MACE-MPA-0 (machine-learned potential) gives Sc₃Rh₃Ge₂Si (P6̄2m, hexagonal) (remark: without LO-TO splitting) a highest phonon wavenumber at q = 0 (without LO–TO splitting) of 364 cm^-1.
PBEsol gives Li2GaBO4 (I-4) a formation energy from the elements of -2.24 eV atom⁻¹.
PET-OMAD-S (machine-learned potential) gives marcasite-type ruthenium dinitride (ε_[001] = +1.5%, uniaxial) a strain energy of 1.783 meV atom⁻¹ and a tension-positive uniaxial stress of 4.445 GPa.
PBEsol gives MoFe₂GaN (P4/mmm, tetragonal) a S-wave velocity of the polycrystalline material of 3.778 km/s and a Debye temperature from elastic constants of 555.0 K.
optB88-vdW gives MgRuPdIn (F4̄3m, cubic) ((111)-plane biaxial strain: -0.8%) a V/N of 16.4 Å3/atom.
PBEsol gives InAlNSb (P3m1, trigonal) (remark: doubtful) an electronic density of states near the Fermi level (within about 0.2 eV) of 0.196 states/eV per atom and a mean Fermi speed of 5.131 10⁵ m/s.
SOGGA predicts that Y₂C (diyttrium carbide) (P6₃/mmc, hexagonal) has a formation energy from the elements of -0.26 eV atom⁻¹.
r2SCAN+D3(BJ)-ATM gives CsSrCO₃F (P6̄m2, hexagonal) (ε_biax = +1.5% in the (112̄0) plane, all other strains zero) a strain energy of 2.730 meV atom⁻¹ and a mean in-plane stress σ_∥ (positive = tensile) of 1.602 GPa.
PBEsol predicts that Zr₂Ta₂Rh (I4/mmm, tetragonal) has a bulk modulus B of 167 GPa.
Experimentally, unstrained Pb3O4 (P42/mbc) has a volume of 18.20 Å³/atom (293 K, diffraction). PET-OMat-S (machine-learned potential) predicts that Pb₃O₄ (red lead) (Pbam, orthorhombic) ((100)-plane biaxial strain: -0.75%) has a V/N of 17.6 Å3/atom.
r²SCAN predicts that MgTiRhTl (F-43m) has a V/N of 17.0 Å3/atom.
RS-DDH gives CsRbTe (F4̄3m, cubic) a calculated energy band gap of 3.40 eV.
MACE-MPA-0+D3(BJ) (machine-learned potential) gives AlAsSnSe (P3m1, trigonal) a single-crystal elastic constant C44 of 9.23 GPa and an isotropic Poisson ratio (VRH) of 0.243.
TM gives Sc₂AsSe (P4/mmm, tetragonal) a formation energy from the elements of -1.60 eV atom⁻¹.
r²SCAN predicts that Sc2GeO5 (Cmc21) (remark: without LO-TO splitting) has a highest phonon wavenumber at q = 0 (without LO–TO splitting) of 899 cm^-1.
r²SCAN predicts that ordered CdSnAs₁.₅Sb₀.₅ (C2, monoclinic) has a mean As–neighbor distance (4 nearest neighbors) of 2.654 angstrom.